Simulation summary

compound & symmetry & system & functional & calculated band gap [eV] & experiment \\
\hline
GeN2OSi & Cm & +3% isotropic strain within the (001) plane & HSE06 & 4.50 & - \\
ScPdSb & F-43m & on the lattice of ScNiSb & PBE & 0.33 & unstrained ScPdSb (F-43m): band gap 0.23 eV \\
rhombohedral Al4C3 & - & - & GW (G0W0 from PBE) & 2.10 & band gap 2.3 eV (single crystal, optical absorption) \\
ordered ZnS0.5Se0.5 & R3m & - & HSE06@PBE & 2.38 & - \\
Cu2Pt & P-3m1 & - & WC & 0.00 & - \\
YTaO4 & P-4m2 & - & LDA & 2.29 & YTaO4 (phase not stated): optical gap 5.0 eV (luminescence excitation spectrum) \\
CGe4Si3 & Cm & - & GFN1-xTB (tight binding) & 0.00 & - \\
Ga2InP3 & Imm2 & - & GW (G0W0 from PBE) & 2.07 & - \\
Pb3Sn & Fm-3m & - & PBEsol & 0.00 & - \\
ordered MoS0.5Se1.5 & - & 2D slab, uniaxially strained by +1% along a shortest lattice vector & HSE06 & 1.96 & - \\
Br2ITl3 & P-6m2 & uniaxially strained by +1% along [0001], zero transverse strain & HSE06@PBE & 2.25 & - \\
ordered W0.75Mo0.25S2 & P-6m2 & - & r²SCAN & 0.94 & W0.75Mo0.25S2 (alloy, P63/mmc): band gap 2.27 eV (1 layer, 300 K, scanning tunnelling spectroscopy) \\